{"compound": "δ-AuSn", "space_group": "P63/mmc", "method": "SOGGA", "remark": "without LO-TO splitting", "highest Γ-point phonon frequency [cm-1]": 169}
{"compound": "TiPtCoAl", "space_group": "F-43m", "method": "PET-OMat-S (machine-learned potential)", "remark": "not the ground state; without LO-TO splitting", "highest Γ-point phonon frequency [cm-1]": 287}
{"compound": "monoclinic Ti2TaMo3", "space_group": "P2/m, no. 10", "method": "EAM (force field)", "remark": "without LO-TO splitting", "highest Γ-point phonon frequency [cm-1]": 285}
{"compound": "K2PtS2", "space_group": "Immm", "system": "+2% biaxial strain in the (010) plane", "method": "r2SCAN", "remark": "without LO-TO splitting", "highest Γ-point phonon frequency [cm-1]": 347}
{"compound": "CaAl3Au4", "space_group": "P4/mmm", "method": "PBEsol", "remark": "without LO-TO splitting", "highest Γ-point phonon frequency [cm-1]": 268}
{"compound": "triclinic AlBrI2", "space_group": "P-1, no. 2", "method": "BEEF-vdW", "remark": "without LO-TO splitting", "highest Γ-point phonon frequency [cm-1]": 421}
{"compound": "MgTe", "space_group": "R3m", "system": "+1% biaxial strain in the (0001) plane", "method": "r2SCAN", "remark": "without LO-TO splitting", "highest Γ-point phonon frequency [cm-1]": 269}
{"compound": "tetragonal AgSc2AsSe2", "space_group": "I-4m2, no. 119", "method": "optB88-vdW", "remark": "without LO-TO splitting", "highest Γ-point phonon frequency [cm-1]": 270}
{"compound": "tetragonal Mg2TiCu", "space_group": "I4/mmm, no. 139", "method": "HSE06", "remark": "without LO-TO splitting", "highest Γ-point phonon frequency [cm-1]": 285}
{"compound": "tetragonal RbNa2CuO2", "space_group": "I4/mmm, no. 139", "method": "GAM", "remark": "doubtful: it relaxed to a cell whose proportions differ from the given one's by over 8%; without LO-TO splitting", "highest Γ-point phonon frequency [cm-1]": 563}
{"compound": "monoclinic Pt5Sn", "space_group": "C2/m, no. 12", "method": "r2SCAN", "remark": "without LO-TO splitting", "highest Γ-point phonon frequency [cm-1]": 185}
{"compound": "V2Pd8NiRu", "space_group": "C2/m", "method": "PBEsol", "remark": "without LO-TO splitting", "highest Γ-point phonon frequency [cm-1]": 248}
{"compound": "cubic NbO", "space_group": "Pm-3m, no. 221", "system": "+1% biaxial strain in the (110) plane", "method": "HSE06", "remark": "without LO-TO splitting", "highest Γ-point phonon frequency [cm-1]": 502}
{"compound": "tetragonal Zr2TiPt", "space_group": "P4/mmm, no. 123", "system": "on the lattice of Zr2TiNi", "method": "r2SCAN", "remark": "without LO-TO splitting", "highest Γ-point phonon frequency [cm-1]": 273}
{"compound": "CaZn4", "space_group": "I4/mmm", "method": "PBEsol", "remark": "without LO-TO splitting", "highest Γ-point phonon frequency [cm-1]": 207}
{"compound": "monoclinic TiPt2Se5Te", "space_group": "Cm, no. 8", "system": "at 3 GPa", "method": "r2SCAN+D3(BJ)", "remark": "without LO-TO splitting", "highest Γ-point phonon frequency [cm-1]": 319}
{"compound": "tetragonal LaCu2HgSi", "space_group": "I4mm, no. 107", "method": "HSE06", "remark": "without LO-TO splitting", "highest Γ-point phonon frequency [cm-1]": 301}
{"compound": "Cs2Pb2O3", "space_group": "R-3m", "method": "PBEsol", "remark": "without LO-TO splitting", "highest Γ-point phonon frequency [cm-1]": 614}
{"compound": "tetragonal VNb2", "space_group": "I4/mmm, no. 139", "system": "on the lattice of VMo2", "method": "BEEF-vdW", "remark": "without LO-TO splitting", "highest Γ-point phonon frequency [cm-1]": 240}
{"compound": "hexagonal NaBrCl2", "space_group": "P63/mmc, no. 194", "method": "PBEsol+D4", "remark": "without LO-TO splitting", "highest Γ-point phonon frequency [cm-1]": 319}
{"compound": "Li2Ga2SeTe3", "space_group": "C2", "method": "r2SCAN", "remark": "without LO-TO splitting", "highest Γ-point phonon frequency [cm-1]": 333}
{"compound": "trigonal Te", "space_group": "P3121, no. 152", "method": "PBEsol", "remark": "doubtful: it relaxed to a cell whose proportions differ from the given one's by over 8%; without LO-TO splitting", "highest Γ-point phonon frequency [cm-1]": 126, "expt.": "highest zone-centre phonon = 141 cm⁻¹ (Raman at room temperature)"}
{"compound": "trigonal Ti2PtS2Se4", "space_group": "P3m1, no. 156", "method": "r2SCAN+rVV10", "remark": "without LO-TO splitting", "highest Γ-point phonon frequency [cm-1]": 347}
{"compound": "rhombohedral TiTeHBr", "space_group": "R3m, no. 160", "method": "r2SCAN+D3(BJ)", "remark": "without LO-TO splitting", "highest Γ-point phonon frequency [cm-1]": 940}
{"compound": "monoclinic RbNaZnS2", "space_group": "C2/c, no. 15", "system": "+5.4% shear strain between [010] and [100]", "method": "r2SCAN", "remark": "without LO-TO splitting", "highest Γ-point phonon frequency [cm-1]": 333}
{"compound": "hexagonal CsEuS2", "space_group": "P63/mmc, no. 194", "method": "r2SCAN", "remark": "without LO-TO splitting", "highest Γ-point phonon frequency [cm-1]": 242}
{"compound": "tetragonal InAlS2", "space_group": "I4/mcm, no. 140", "method": "r2SCAN", "remark": "without LO-TO splitting", "highest Γ-point phonon frequency [cm-1]": 521}
{"compound": "L12 FePd3", "system": "at 2.5 GPa", "method": "MACE-MPA-0 (machine-learned potential)", "remark": "without LO-TO splitting", "highest Γ-point phonon frequency [cm-1]": 214}
{"compound": "LaH2Br", "space_group": "R-3m", "method": "HSE06+D3", "remark": "without LO-TO splitting", "highest Γ-point phonon frequency [cm-1]": 1116}
{"compound": "tetragonal Co2PtPdSi2", "space_group": "P4mm, no. 99", "method": "HSE06", "remark": "without LO-TO splitting", "highest Γ-point phonon frequency [cm-1]": 446}
{"compound": "monoclinic In3AlSb2As2", "space_group": "C2, no. 5", "system": "at 1 GPa", "method": "SevenNet-l3i5 (machine-learned potential)", "remark": "without LO-TO splitting", "highest Γ-point phonon frequency [cm-1]": 337}
{"compound": "rhombohedral Li2TiI6", "space_group": "R-3, no. 148", "method": "PET-OMAD-S+D3(BJ) (machine-learned potential)", "remark": "without LO-TO splitting", "highest Γ-point phonon frequency [cm-1]": 303}